DFT results

cubic Cu2S; DFT-PBEsol; mean atomic volume: 14 Å3/atom; vs measured: Cu2S (P43212): volume 15.02 Å³/atom (diffraction)
tetragonal LiAlSn2P4 (I-4, No. 82), under 1.5 GPa pressure; PET-OMat-S (machine-learned potential); mean atomic volume: 23 Å3/atom
monoclinic AlInCu2 (P2/m, No. 10); DFT-PBE; lowest zone-centre optic mode frequency (negative when imaginary): 23.29 1/cm
orthorhombic LiGaSe2 (Ibam, No. 72); DFT-PBEsol; mass density: 4.542 g/cm^3; mean nearest-neighbour distance: 2.511 Å; lattice parameter along the a axis: 6.416 Å; b-axis lattice constant: 8.658 Å; c-axis length: 6.176 Å; mean distance between the Li site and its first-shell neighbors: 2.976 Å; vs measured: LiGaSe2 (Pna21): density 4.24 g/cm³ (single crystal, calculated from X-ray cell)
smithsonite (ZnCO3), -3.6% [0001] uniaxial strain, lateral dimensions fixed; DFT-PBEsol; lowest zone-centre optic mode frequency (negative when imaginary): 144.8 1/cm; mean electronic dielectric constant ε∞: 3.521; orientationally averaged refractive index in the long-wavelength limit: 1.876; ne − no: -0.267; vs measured: unstrained ZnCO3 (R-3c): refractive index 1.7; unstrained ZnCO3 (smithsonite, R-3c): size of the birefringence 0.225 (at 589 nm, uniaxial negative)
monoclinic TiHf2NbO8 (P2, No. 3); DFT-PBE (remark: doubtful: the average over energy may be far from the value at the Fermi level itself, and can even change the other way); density of states within about 0.4 eV of the Fermi energy: 0.321 states/eV per atom; spin polarization near EF: 59.04 %
pyrargyrite Ag3SbS3, under 0.5 GPa pressure; PW91; average electron effective mass: 0.43 m0
hexagonal Hf3P2S3 (P-62m, No. 189), ε_biax = -3% in the (0001) plane; PET-MAD-S 1.6 (machine-learned potential); mean atomic volume: 18 Å3/atom